Computed values

[rVV10] monoclinic arsenic telluride, substitutional vanadium impurity at the Te site (site 1 of 3), x_V = 8.33% (remark: doubtful: the moment doesn't fit the electron count, so bands are partly filled on this k-mesh): net spin moment of the cell = 2.271 μB, largest spin moment on one atom = 1.987 μB
[SCAN+rVV10] HfAgZn in I4mm: density of states within about 0.4 eV of the Fermi level = 0.688 states/eV per atom
[r²SCAN] (100)-oriented monoclinic Co₃Ag₂Al surface in #12, 16.2 Å thin film (remark: doubtful: it includes the strain energy of another functional's geometry): surface energy = 1.63 J/m²
[GGA-PBEsol] YScAu2Ga2 in P-3m1, (11-20) surface, 4.4 Å film: surface energy = 1.47 J/m²
[DD-PBE0] tetragonal GdBi₂O₄Cl in #123, Te_Cl center, 1 of 4 replaced (remark: doubtful): largest spin moment on one atom = 6.824 μB
[HSE] orthorhombic Sr₄Ga₃Ge in #25, neutral Oᵢ center, 32-atom supercell, referenced to the pure elements (remark: doubtful: it includes the strain energy of another functional's geometry): formation energy = -4.27 eV
[r²SCAN] tetragonal TiCo₂Al₅ in #139, Ru_Co center, 1 of 8 replaced: density of states within about 0.4 eV of the Fermi level = 0.454 states/eV per atom
[rev-vdW-DF2] (110)-oriented cubic PdAgZn₂ surface in #225, 4.3 Å thin film: calculated band gap = 0.00 eV
[r²SCAN] (112̄0)-oriented rhombohedral InGa₃P₃As surface in #160, 9.9 Å thin film: electron affinity = 4.17 eV
[HISS] (001)-oriented monoclinic Ti₃Cu₂Al₄ surface in #12, 13.5 Å thin film: density of states within about 0.2 eV of the Fermi level = 0.325 states/eV per atom
[vdW-DF-cx] monoclinic HfTiWGe₆ in #3, neutral Ti_W center, 36-atom supercell: density of states within about 0.4 eV of the Fermi level = 0.331 states/eV per atom
[PET-OMat-S (machine-learned potential)] orthorhombic Y₃Cu₃AlIn₂ in #38: bulk modulus = 76 GPa
[HSE] In2Ga2N3As in R3m, Pb substituting for In (4-fold site), 1 in 8 (remark: doubtful: it includes the strain energy of another functional's geometry): substitution energy = 2.41 eV
[HSE] monoclinic Ga₄NP₃ in #8, S_P center (site 6 of 6), 1 of 12 replaced: calculated widest gap near the Fermi level = 1.267 eV, calculated gap between filled and empty levels = 0.000 eV
[HSE] orthorhombic Ta₄Nb₃WIr₂ in #38: volume = 16.9 Å³ per atom
[HSE] cubic TaRhCu₄ in #216, Ir_Rh center, 1 of 4 replaced (remark: doubtful: it includes the strain energy of another functional's geometry): substitution energy = -0.07 eV
[LDA] monoclinic VTeI in #11: calculated band gap = 0.25 eV
[PBEsol+DMFT] Ag2InNiF8 in P2/m, neutral Ag vacancy, 24-atom cell: largest lasting moment of a d shell in the paramagnet = 1.872 μB, largest instantaneous moment of a d shell = 1.907 μB
[AM05] tetragonal KNaLaNbO₅ in #129, Sn_Nb center, 1 of 4 replaced: net spin moment of the cell = 1 μB, largest spin moment on one atom = 0.088 μB
[r²SCAN] triclinic manganese tungstate in #2: density of states within about 0.4 eV of the Fermi level = 0.176 states/eV per atom, largest spin moment on one atom = 4.152 μB [observed: MnWO4 (wolframite, monoclinic P2/c): ordered moment = 4.5 μB (for Mn, 9 K, neutron diffraction)]
[r2SCAN+SOC] In2PBi in I-42d, (110) surface, 8.9 Å film: calculated band gap = 0.70 eV
[GGA-PBEsol] tetragonal Hf₂InAl in #123: volume = 19.5 Å³ per atom
[r2SCAN+SOC] TaMo2N3 in P-31m, neutral Mo vacancy (site 1 of 3), 36-atom cell, from the pure elements: formation energy = 0.48 eV
[MACE-MPA-0 (machine-learned potential)] tetragonal Co₂PtNiAl₂ in #99 (remark: without LO-TO splitting): highest zone-center phonon frequency = 309 cm⁻¹
[HSE] zircon-type yttrium orthovanadate, Cr_V center, 1 of 8 replaced (remark: doubtful): calculated widest gap near the Fermi level = 2.387 eV [observed: undoped YVO4 (I41/amd): band gap = 3.78 eV (optical absorption)]
[rVV10] Tl2PdFBr3 in Amm2, S substituting for Br (site 1 of 2), 1 in 12: substitution energy = 1.50 eV
[r2SCAN+SOC] (010)-oriented orthorhombic Sc₂InN₃ surface in #59, 4.5 Å thin film (remark: doubtful: it includes the strain energy of another functional's geometry): surface energy = 1.14 J/m²
[GGA-PBEsol] (001)-oriented tetragonal K₂CdGeSe₄ surface in #121, 16.9 Å thin film: electron affinity = 5.34 eV
[SevenNet-0 (machine-learned potential)] tetragonal Ru₂CoNi₂Al₅ in #123, neutral Al_Ni center, 40-atom supercell, referenced to the pure elements: formation energy = 1.21 eV
[r2SCAN+rVV10] (010)-oriented orthorhombic ScAlTa₂O₈ surface in #65, 10.1 Å thin film: electron affinity = 4.68 eV
[mBEEF] Pd4Cu3As in I4/mmm, neutral As vacancy, 32-atom cell, from the pure elements (remark: doubtful: it includes the strain energy of another functional's geometry): formation energy = 1.53 eV
[GGA-PBEsol] hexagonal HfScNbB₆ in #187: volume = 9.4 Å³ per atom